How well do first-principles methods describe coesite (SiO2) (C2/c)?

Debye temperature. Calculations give 680 K with r²SCAN. Experiment gives 676 K (coesite, 298 K, from elastic constants, sound velocities), 666 K (single crystal, from elastic constants, mean sound speed from measured single-crystal elastic constants) and 675 K (coesite, 298 K, from elastic constants).

Density. Calculations give 2.864 g/cm³ with GGA-PBEsol, 2.94 g/cm³ with r2SCAN0, 2.94 g/cm³ with r2SCAN+rVV10, 2.87 g/cm³ with HSE and 2.9 g/cm³ with r²SCAN. Experiment gives 2270 kg/m³, or 2.27 g/cm³ (α tridymite), 2.62 g/cm³ (low moganite, 298 K, crystallographic) and 2.55 g/cm³ (moganite).

Mean speed of sound. Calculations give 5.15 km/s with r²SCAN. In the lab it is 5.042 km/s (measured elastic constants).